Computed values

## MnCl2 (No. 164), on the lattice of NiCl2
DFT (LDA) results
net moment: 1.67 μB/atom

## W2Rh2C (R-3m), -0.75% biaxial strain in the (0001) plane
DFT-PBEsol results
lattice constant a: 2.821 Å
lattice constant c: 27.69 Å
density: 15.28 g/cm³
mean distance to the nearest neighbour: 2.340 Å
shortest distance from C to its first shell of neighbours: 2.124 Å
longest distance from C to its first shell of neighbours: 2.124 Å

## Hf3ZrSe8 (No. 12), -1% biaxial strain in the (100) plane
PET-OMat-S+D3(BJ) (machine-learned potential) results
volume: 23.9 Å³/atom

## hcp Ta
SevenNet-0 (machine-learned potential) results
volume: 18.8 Å³/atom
experiment: Ta (P-421m): volume 18.44 Å³/atom (295 K, diffraction)

## TaNb3As2Bi2 (Pmm2)
DFT-PBEsol results
longest distance from Nb to its first shell of neighbours: 2.848 Å

## Ta6PbSn (No. 200)
DFT-PBE results
energy of formation: 0.13 eV/atom

## TaNbN2 (No. 174)
SevenNet-0 (machine-learned potential) results
shear modulus (Hill average): 76.54 GPa
Young's modulus (Hill average): 210.8 GPa
elastic constant C11: 335.7 GPa
elastic constant C12: 246.3 GPa
elastic constant C13: 231.1 GPa
elastic constant C33: 518.3 GPa

## Ge3Sc2Se3Te3 (No. 12)
DFT (r2SCAN) results
mean electron mass: 0.64 m_e